Calculated properties

AgPb4O4Cl, sheet, -0.5% biaxial strain in its plane
functional: GGA-PBE
ionization energy: 5.68 eV

orthorhombic W6Ag (Fmmm, No. 69), biaxial ε_∥ = -1.6%, (100) plane
functional: GGA-PBE
volume: 16.2 Å³/atom

rhombohedral BaCdF2Cl2 (R-3m, No. 166)
functional: GGA-PBE
volume: 25.8 Å³/atom

CoSi (Pmmn)
functional: RPBE
density of states within about 0.2 eV of the Fermi level: 0.662 states/eV per atom
mean Fermi velocity: 2.713 10⁵ m/s
spin polarisation near the Fermi level: 10.01 %
largest spin moment on one atom: 0.370 μB

rhombohedral In5P4As (R3m, No. 160)
functional: SevenNet-l3i5+D3(BJ) (machine-learned potential)
elastic constant C44: 30.82 GPa

trigonal Zn4SSeTe2 (P3m1, No. 156)
functional: GGA-PBE
bulk modulus: 50 GPa

layered LiTiO2
functional: LDA+U
density of states within about 0.2 eV of the Fermi level: 0.392 states/eV per atom
mean Fermi velocity: 3.890 10⁵ m/s

tetragonal SnO, biaxial ε_∥ = -1.2%, (001) plane
functional: rev-vdW-DF2
volume: 17.7 Å³/atom
observed: unstrained SnO (P4/nmm): volume 18.13 Å³/atom (296 K, diffraction)

tetragonal BaLaCo2O6 (P4/mmm, No. 123), AFM, alternating (001) planes
functional: r²SCAN
density of states within about 0.2 eV of the Fermi level: 0.671 states/eV per atom

hexagonal InAlO3 (P6_3/mmc, No. 194)
functional: GGA-PBE
calculated band gap: 2.39 eV

cubic PdFe (Pm-3m, No. 221)
functional: PET-OMat-S (machine-learned potential)
remark: not the ground state; without LO-TO splitting
highest zone-center phonon frequency: 179 cm-1

orthorhombic Zn3CTe (Pmmm, No. 47), pressure: 4 GPa
functional: PW91
calculated band gap: 0.00 eV

monoclinic Li2TaNbO6 (C2, No. 5), +0.5% [010] uniaxial strain
functional: WC
volume: 12.0 Å³/atom

RhIrO4 (Cmmm), +2% biaxial strain in the (100) plane
functional: GGA-PBE
longest distance from Ir to its first shell of neighbours: 2.030 Å
strain normal to the (100) plane: -0.912 %

Cu2InGaO4 (P-3m1), +1.5% uniaxial strain along [0001]
functional: GGA-PBEsol
mean transverse strain: -0.568 %

monoclinic Sn3Si4Ge7 (Cm, No. 8)
functional: GGA-PBEsol
volume: 24.2 Å³/atom

Pb3Si3N8 (Pm)
functional: GGA-PBEsol
density: 6.996 g/cm³
mean distance to the nearest neighbour: 1.850 Å
lattice constant a: 8.211 Å
lattice constant b: 3.180 Å
lattice constant c: 8.402 Å
β of the conventional cell: 117.7 °

rhombohedral LiOsO3 (R-3c, No. 167), (0001) plane strained biaxially by +3%, remaining dimensions unchanged
functional: GGA-PBEsol
density of states within about 0.2 eV of the Fermi level: 0.579 states/eV per atom
energy relative to the unstrained cell: 22.71 meV/atom
mean in-plane stress, positive in tension: 11.62 GPa

alpha-BiB3O6
functional: PET-MAD-S 1.6 (machine-learned potential)
remark: doubtful: it relaxed to a cell whose proportions differ from the given one's by over 8%; without LO-TO splitting
highest zone-center phonon frequency: 1436 cm-1
observed: highest zone-centre phonon 1484 cm⁻¹ (single crystal, 300 K, polarized infrared reflectivity)

ZrGa2-type TiAl2, biaxial ε_∥ = +0.75%, (001) plane
functional: r²SCAN
density of states within about 0.2 eV of the Fermi level: 0.406 states/eV per atom

FeMn2CSi (P4/mmm)
functional: PET-OMat-S (machine-learned potential)
shear modulus (Hill average): 87.76 GPa
Young's modulus (Hill average): 232.3 GPa
elastic constant C11: 431.9 GPa
elastic constant C12: 127.5 GPa
elastic constant C13: 108.0 GPa
elastic constant C33: 423.7 GPa

wurtzite SiGe
functional: PET-OMAD-S (machine-learned potential)
volume: 21.2 Å³/atom

tetragonal ScInN2 (P4/mmm, No. 123)
functional: GGA-PBEsol
remark: doubtful
mean electronic relative permittivity: 10.99

hexagonal MgSn3 (P6_3/mmc, No. 194)
functional: GGA-PBE
remark: without LO-TO splitting
highest zone-center phonon frequency: 145 cm-1